{"formula": "Ge₄O₉Sr", "sg": "#5", "measured": "Ge4O9Sr (P321): volume 12.60 Å³/atom (293 K, diffraction)", "xc": "HSE06", "mean atomic volume [Å3/atom]": 13}